Calculated properties

* NbPt2 (space group Immm): PBEsol+SOC phonon-limited resistivity at 300 K 13.0 μΩ cm
* chalcopyrite silver gallium ditelluride, temp. 300 K: r2SCAN+rVV10 lattice thermal conductivity 1.6 W/(m K), isotopically pure lattice thermal conductivity 1.6 W/(m K), lattice thermal conductivity in 100 nm grains 1.0 W/(m K), lattice thermal diffusivity 1.2 mm²/s, isochoric heat capacity 1.33 MJ/(m³ K), heat capacity weighted anharmonic linewidth percent of frequency 3.3; vs measured: thermal conductivity 1.7 W/(m K) (polycrystal, 300 K)